Crystal; Symmetry; Case; Method; Remark; Result; expt.
HfMoS5; #107; -; PET-MAD-S 1.6 (machine-learned potential); without LO-TO splitting; top zone-centre optical mode 500 cm⁻¹; -
Na2WO4; Fd-3m; -4.5% uniaxial strain along [111]; r2SCAN; doubtful; harmonic average of the effective mass of holes over crystal directions 4.232 m0; -
Ge2SbAlTe5; P3m1; -; r2SCAN; -; calculated Eg 0.00 eV; -
Li2CuGe; #216; -; AM05; -; cell volume per atom 12.9 Å³ per atom; -
In2B2N3Sb; Amm2; -; PET-OMAD-S (machine-learned potential); doubtful: it relaxed to a cell whose proportions differ from the given one's by over 8%; formation energy per atom 0.23 eV per atom; -
orthorhombic NiGe; #62; under biaxial strain of +2% in the (001) plane; WC; -; density of states within about 0.2 eV of the Fermi energy 0.306 states/eV per atom; -
MgCuPCl; #25; +1.5% strain applied along the [100] axis; PW91; -; cell volume per atom 23.0 Å³ per atom; -
SnGeSeTe; #160; +1.12% shear, axes [0001] and [1-100]; PBE; -; "energy difference ΔE with respect to the unstrained lattice 0.272 meV/atom; shear stress component 0.285 GPa"; -
Be5CoO6; #8; -; HSEsol; not the ground state; net spin moment 0.25 μ_B/atom; -
fcc Cu; -; -; PBEsol; doubtful; "vL (polycrystal) 5.249 km/s; shear sound speed (polycrystalline) 2.574 km/s; θD from elastic constants 384.5 K"; longitudinal speed of sound 5.01 km/s (298 K), transverse speed of sound 2.26 km/s (293 K, isotropic solid), Debye temperature 315 K (fcc, 298 K)
TaWSe2Te2; P3m1; +3% biaxial strain in the (0001) plane; rSCAN; -; density of states within about 0.2 eV of the Fermi energy 0.489 states/eV per atom; -
Tl5Bi3; I4/mcm; -; PBEsol; -; density of states within about 0.4 eV of the Fermi energy 0.506 states/eV per atom; -
Re2SSeTe2; #156; -; PBE+D3(BJ); -; "mass density 9.992 g cm⁻³; mean nearest-neighbor separation 2.542 Å; lattice constant a 3.271 Å; lattice parameter c 13.25 Å; mean distance d_avg of the 6 nearest atoms from the Re site 2.599 Å"; -
WRuO4; #65; -; AM05; -; density of states within about 0.2 eV of the Fermi energy 0.500 states/eV per atom; -
ZrTaAlC; #156; -; optB88-vdW; doubtful: it includes the strain energy of another functional's geometry; ΔE vs. P-3m1 order -14.88 meV/atom; -
InSc3O6; #146; -; MACE-MPA-0 (machine-learned potential); -; formation energy per atom -3.18 eV per atom; -
In2Ga2AlP5; Cm; -1% biaxial strain in the (010) plane; PBEsol; -; cell volume per atom 21.8 Å³ per atom; -
Hg2SSe; #156; -; r2SCAN; -; cell volume per atom 27.9 Å³ per atom; -
GeSi3; Imm2; +1.5% biaxial strain in the (010) plane; SevenNet-0 (machine-learned potential); -; cell volume per atom 21.7 Å³ per atom; -
W3Ge2Si4; #42; under biaxial strain of -0.8% in the (010) plane; r2SCAN; -; "lattice constant a 4.561 Å; lattice constant b 13.84 Å; lattice parameter c 7.863 Å; mass density 10.83 g cm⁻³; mean nearest-neighbor separation 2.594 Å; smallest first-neighbour distance of silicon 2.569 Å"; -
PtV2P2Br2; #12; -2% strain applied along the [100] axis; PBE; -; cell volume per atom 19.0 Å³ per atom; -
Ge5Si11; #6; under biaxial strain of +0.5% in the (001) plane; PBE0@PBE; -; calculated Eg 1.66 eV; -
Hg2PF; #160; -; PBE; -; cell volume per atom 24.9 Å³ per atom; -
Mg7CdO8; #10; -; PBE; -; cell volume per atom 10.1 Å³ per atom; -
Nb; #229; -; LDA; -; cell volume per atom 17.0 Å³ per atom; volume 18.56 Å³/atom (diffraction)
Eu5Al2Sb6; #55; -; PBE+U; -; maximum local spin moment 6.740 Bohr magnetons; -
AlGaCO; R3m; -; RPBE; -; calculated Eg 0.00 eV; -
TiMo2Co2Si3; Cmcm; at 4 GPa; PBE; -; "longest Mo bond length in the first coordination shell 3.142 Å; volume change -1.802 %"; -
PbS; -; 2D form; HSE06@PBE; -; electron affinity (EA) 2.60 eV; -
Hf2VPtSi4; Pm; -1% uniaxial strain along [100]; PET-MAD-S 1.6 (machine-learned potential); -; "energy difference ΔE with respect to the unstrained lattice 1.216 meV/atom; stress along the uniaxial loading direction (positive for tension) -2.271 GPa"; -
SnGe; Fm-3m; -; r2SCAN+rVV10; -; cell volume per atom 23.4 Å³ per atom; -
Nb2Se3Te; #164; P-3m1 atomic arrangement with 5% mixed pairs; SevenNet-0 (machine-learned potential); doubtful: it includes the strain energy of another functional's geometry; energy measured from that of the P3m1 ordering with an unlike-pair fraction of 20% 13.87 meV/atom; -